Calculated properties

According to GGA-PBE, Mg2Si (Cmc21) has a volume of 20.1 Å^3/atom. In the lab, Mg2Si (Fm-3m) shows a volume of 21.22 Å³/atom (diffraction).